Calculated properties

GaZr3 (Pm-3m), on the lattice of Zr3Sn
functional: HISS
near-Fermi-level density of states (DOS, window half-width ≈ 0.2 eV): 0.666 states/eV per atom
mean Fermi speed: 3.913 10⁵ m/s

TaSn2Se4Te2 (C2/m), -0.5% biaxial strain in the (001) plane
functional: optB86b-vdW
near-Fermi-level density of states (DOS, window half-width ≈ 0.2 eV): 0.505 states/eV per atom

hcp Mg (P63/mmc), -1.2% uniaxial strain along [11-20]
functional: DFT (PBEsol)
near-Fermi-level density of states (DOS, window half-width ≈ 0.2 eV): 0.404 states/eV per atom
mean Fermi speed: 9.258 10⁵ m/s
direction-averaged ωp: 7.713 eV
directionally averaged resistivity–mean free path product: 9.594 10⁻¹⁶ Ω m²
E_strained − E_unstrained: 0.742 meV/atom
uniaxial tensile stress (negative in compression): -0.618 GPa

delafossite CoPdO2 (R-3m), at 5 GPa
functional: DFT (PBEsol)
near-Fermi-level density of states (DOS, window half-width ≈ 0.2 eV): 0.149 states/eV per atom
direction-averaged ωp: 3.675 eV
ħω_p,ab: 4.496 eV
directionally averaged resistivity–mean free path product: 22.30 10⁻¹⁶ Ω m²
resistivity–mean free path product in the basal plane: 14.91 10⁻¹⁶ Ω m²
mean Fermi speed: 5.531 10⁵ m/s
experiment: CoPdO2 (R-3m) at ambient pressure: plasma energy 4.13 eV (in the basal plane, Drude-Lorentz fit to infrared conductivity)

ZrTaWMo (Pm)
functional: r2SCAN meta-GGA
near-Fermi-level density of states (DOS, window half-width ≈ 0.2 eV): 0.963 states/eV per atom
mean Fermi speed: 4.410 10⁵ m/s
direction-averaged ωp: 6.199 eV
directionally averaged resistivity–mean free path product: 7.255 10⁻¹⁶ Ω m²

SnAuIn (F-43m)
functional: HSEsol
near-Fermi-level density of states (DOS, window half-width ≈ 0.2 eV): 0.278 states/eV per atom
mean Fermi speed: 12.77 10⁵ m/s
Voigt–Reuss–Hill shear modulus: 19.74 GPa
E_Hill: 54.69 GPa
stiffness matrix element C11: 105.5 GPa
stiffness matrix element C12: 66.20 GPa

NbNi (P4/mmm), on the lattice of NbPt
functional: TPSS
near-Fermi-level density of states (DOS, window half-width ≈ 0.2 eV): 1.036 states/eV per atom
mean Fermi speed: 3.941 10⁵ m/s
largest local magnetic moment (spin contribution): 0.000 μB

BaNiBr6 (R-3m)
functional: rSCAN
near-Fermi-level density of states (DOS, window half-width ≈ 0.2 eV): 0.322 states/eV per atom